CuAu-ordered Ga2PAs (under +1% of biaxial strain in the (001) plane) was studied in GGA-PBE, where its unit-cell edge length a equals 4.017 angstrom and its c-axis lattice parameter equals 5.577 angstrom. Within PET-OMAD-S (machine-learned potential), YSc2N3 (space group #164) is found to have a V/N of 12 Å³/atom. In3Sc2YN6 (space group #156) was studied in GGA-PBEsol, where its unit-cell edge length a equals 3.293 angstrom and its c-axis lattice parameter equals 15.83 angstrom. The (110) surface plane of LiAlH4 (lithium aluminium hydride) (space group #215) (14.2 Å film) was studied in GGA-PBEsol, where its ionization potential equals 6.7 eV. Ni5Pt4Fe3 (space group #47) was studied in WC, where its average DOS within approximately ±0.4 eV of the Fermi level equals 0.960 states/eV per atom, its spin polarization near the Fermi level equals -54.01 % and its maximum atom-resolved spin moment equals 2.989 μB. GaLa6As (space group #123) was studied in GGA-PBE, where its average DOS within approximately ±0.4 eV of the Fermi level equals 1.193 states/eV per atom. the (101) Na4SSe surface (space group #123) (11.5 Å film) was studied in r2SCAN meta-GGA, where its ionization potential equals 4.2 eV. Within GGA-PBE, hexagonal gallium phosphide is found to have a theoretical largest gap near E_F of 1.288 eV and a theoretical energy separation between the highest filled and lowest empty states of 1.288 eV. As measured, GaP (P63mc) has a band gap of 2.19 eV (nanostructure, film, 10 K, photoluminescence excitation). Within r2SCAN+rVV10, a neutral fluorine interstitial in rock-salt lithium fluoride (32-atom cell, Li-rich) (remark: doubtful: it includes the strain energy of another functional's geometry) is found to have a defect formation enthalpy ΔH_f of 8.4 eV. RuSi (ruthenium monosilicide) (space group #166) was studied in GGA-PBE, where its average DOS within approximately ±0.4 eV of the Fermi level equals 0.154 states/eV per atom. A nanosheet of HfSSe (space group #156) (1 layer) was studied in DFT-LDA, where its ionization potential equals 5.9 eV. A (001) surface slab of Hg2Mg (about 14 Å thick (on the ordered crystal's own axes)) was studied in r2SCAN meta-GGA, where its average DOS within approximately ±0.2 eV of the Fermi level equals 0.368 states/eV per atom. Within r2SCAN meta-GGA, SnPbAg (space group #69) is found to have an average DOS within approximately ±0.2 eV of the Fermi level of 0.369 states/eV per atom. Within GGA-PBEsol, the (100) PtTiSi2 surface (space group #31) (6.0 Å film) is found to have a mean nearest-neighbour distance of 2.487 angstrom, a slab thickness between the outermost nuclei of 4.285 angstrom and a shortest interatomic contact of 2.416 angstrom. Substitutional silicon on the phosphorus site (site 1 of 2) in a sheet of AgP2BiS6 (1 in 6) was studied in GGA-PBE, where its E_vac − E_F equals 6.1 eV. SnO (tin monoxide) (space group #59) (under -1.6% of biaxial strain in the (100) plane) was studied in PBE+D2 (remark: doubtful), where its average DOS within approximately ±0.4 eV of the Fermi level equals 0.045 states/eV per atom. GeCSi6 (space group #146) was studied in GFN1-xTB (tight binding) (remark: doubtful: the reference from which the result counts may be unsound), where its enthalpy of mixing ΔH_mix from the R-3 end members GeSi3 and CSi3 equals 127.8 meV atom⁻¹. Within DFT-LDA, Pb4SeS3 (space group #221) is found to have an E_f of -0.6 eV per atom. Within GGA-PBEsol, the (100) CGeSi4 surface (space group #44) (7.2 Å film) is found to have an average DOS within approximately ±0.2 eV of the Fermi level of 0.261 states/eV per atom. Within GGA-PBEsol, a neutral gold monovacancy (next to 12 Au) in Au7Cr (space group #225) (32-atom cell, Cr-rich) is found to have a defect formation enthalpy ΔH_f of 0.5 eV. Within PBE+D3, neutral fluorine in an interstitial position in CdLi4Na2Cl8 (space group #139) (30-atom cell, from the pure elements) (remark: doubtful: it includes the strain energy of another functional's geometry) is found to have a defect formation enthalpy ΔH_f of -0.8 eV. Within r2SCAN meta-GGA, the (100) GaInAs2 surface (space group #31) (16.5 Å film) is found to have a mean nearest-neighbour distance of 2.489 angstrom, a slab thickness between the outermost nuclei of 15.29 angstrom and a shortest interatomic contact of 2.406 angstrom. Within GGA-PBEsol, a neutral gallium monovacancy in spinel zinc gallate (28-atom cell, from the pure elements) is found to have a defect formation enthalpy ΔH_f of 9.2 eV. the (110) InScN2 surface (space group #123) (9.1 Å film) was studied in SevenNet-0 (machine-learned potential), where its γ_surf equals 0.8 J/m2. Within MEAM (force field), Cu5Pt (space group #12) is found to have a VRH shear modulus G of 49.22 GPa, an E_VRH of 133.5 GPa, a ν (Hill average) of 0.356, an aggregate compressional wave velocity V_P of 4.399 km/s, an aggregate shear-wave velocity V_S of 2.079 km/s and an elastic-constant Debye temperature T_D of 300.4 K. HfO2 (space group P42/nmc) was studied in r2SCAN meta-GGA, where its theoretical minimum direct band gap equals 5.327 eV. As measured, HfO2 (monoclinic, P21/c) has a smallest direct gap of 5.61 eV (powder, 300 K, diffuse reflectance). ZrTiO4 (zirconium titanate) (space group #26) was studied in GGA-PBEsol, where its E_f equals -3.2 eV per atom. In the lab, ZrTiO4 (Pbcn) shows a formation enthalpy of -2024.1 kJ/mol (298 K). Within r2SCAN meta-GGA, neutral silicon on the tin site in Sn2GeSiO8 (space group #12) (36-atom cell) is found to have a theoretical largest gap near E_F of 2.080 eV and a theoretical energy separation between the highest filled and lowest empty states of 2.080 eV. B4PN3 (space group #221) was studied in MACE-MPA-0 (machine-learned potential), where its Γ-point frequency of the computational cell's topmost phonon branch equals 736.3 cm⁻¹. the (010) NiZrHfP surface (space group #11) (7.2 Å film) was studied in GGA-PBEsol, where its average DOS within approximately ±0.2 eV of the Fermi level equals 0.857 states/eV per atom. Within GGA-PBEsol, substitutional boron on the zinc site in ZnCdTe2 (space group #156) (under +1.5% of biaxial strain in the (0001) plane, 1 in 9) is found to have a theoretical largest gap near E_F of 0.454 eV and a theoretical energy separation between the highest filled and lowest empty states of 0.000 eV. A nanosheet of InSbSeTe2 (space group #160) (3 layers) was studied in PBE+D3(BJ) (remark: doubtful), where its E_vac − E_CBM equals 4.9 eV.